[GGA-PBE] orthorhombic Pt₅Ni₃ (#35): longest center-to-vertex distance in the Ni coordination polyhedron = 2.845 angstrom
[PET-MAD-S 1.6+D3(BJ) (machine-learned potential)] trigonal InGa₇As₈ (#156): V/N = 23.2 Å3/atom
[PET-OMat-S (machine-learned potential)] tetragonal NiC₃P₄ (#121), at 4 GPa: V/N = 11.3 Å3/atom
[GGA-PBEsol] rhombohedral InGaAl₂O₆ (#146), at 5 GPa (remark: without LO-TO splitting): top zone-centre optical mode = 707 cm^-1
[PBE0@PBE] trigonal Al₄Se₃S (#156): calculated bandgap = 2.54 eV
[LDA+U] calcite-type CoCO₃ (remark: doubtful): orientationally averaged effective hole mass (harmonic average) = 3.772 m0
[HSE06@PBE] hexagonal MoTe₂, at 0.5 GPa: calculated bandgap = 1.05 eV; vs measured: MoTe2 (2H hexagonal, P63/mmc) at ambient pressure: band gap = 0.83 eV
[r²SCAN] orthorhombic InGa₃N₃Sb (#25), +1.6% uniaxial strain along [100]: density of states within about 0.2 eV of the Fermi energy = 0.123 states/eV per atom
[r²SCAN] monoclinic GaAl₂N₃ (#8), Cm order with 39% unlike pairs: V/N = 10.7 Å3/atom
[SevenNet-l3i5 (machine-learned potential)] cubic HgMnSi (#216) (remark: not the ground state; without LO-TO splitting): top zone-centre optical mode = 171 cm^-1
[r²SCAN] MnTe (Fm-3m): Debye temperature (elastic) = 252.1 K; vs measured: MnTe (P63/mmc): Debye temperature = 166 K (calorimetric, from heat capacity at 80 to 100 K)
[MACE-MPA-0 (machine-learned potential)] monoclinic Sn₅Ge₇ (#5): isotropic shear modulus μ (Hill approximation) = 16.15 GPa, polycrystalline Young's modulus (Hill) = 42.61 GPa, VRH Poisson's ratio = 0.319, theoretical Vickers hardness (Hv, empirical model) = 2.438 GPa, longitudinal acoustic velocity (polycrystalline average) = 3.204 km s⁻¹, shear sound speed (polycrystalline) = 1.651 km s⁻¹
[GGA-PBE] tetragonal LaFePtGe₂ (#119): density ρ = 9.319 g/cm³, mean NN distance = 2.657 angstrom, unit-cell parameter a = 4.319 angstrom, unit cell dimension c = 10.22 angstrom, average nearest-neighbor distance at the 5-coordinate Ge site = 2.518 angstrom
[GGA-PBE] monoclinic RuVO₄ (#14) (remark: doubtful: it includes the strain energy of another functional's geometry): ΔHf = -1.59 eV atom⁻¹
[GGA-PBE] ilmenite ZnSnO₃: εs = 15.9
[rigid-ion Morse (force field)] GeSi3O8 (C2): V/N = 14.5 Å3/atom
[PET-MAD-S 1.6 (machine-learned potential)] tetragonal NiWNb₂Mo₄ (#123), +1.5% biaxial strain in the (001) plane: V/N = 15.9 Å3/atom
[GFN1-xTB (tight binding)] AlGa3N4 (P3m1): V/N = 12.8 Å3/atom
[GGA-PBEsol] hexagonal ZrWC₂ (#187), +1% biaxial strain in the (0001) plane: V/N = 11.7 Å3/atom
[GGA-PBE] Na2TaNbO6 (R3), +0.75% uniaxial strain along [0001]: unit-cell parameter a = 5.539 angstrom, unit cell dimension c = 13.92 angstrom, density ρ = 5.600 g/cm³, mean NN distance = 2.023 angstrom, longest center-to-vertex distance in the Na coordination polyhedron = 2.594 angstrom, average transverse strain = -0.169 %
[revPBE] monoclinic Sc₂Ga₂Al₃N₇ (#8), -2.4% biaxial strain in the (001) plane: calculated bandgap = 2.07 eV
[GGA-PBEsol] monoclinic HfZrS₄ (#10), -1% biaxial strain in the (100) plane: calculated min. direct gap = 0.796 eV
[MACE-MPA-0 (machine-learned potential)] ZrTi3O8 (C222), +2% uniaxial strain along [001]: V/N = 12.7 Å3/atom
[MACE-MPA-0 (machine-learned potential)] hexagonal Bi₂ScAlO₆ (#187): V/N = 14.0 Å3/atom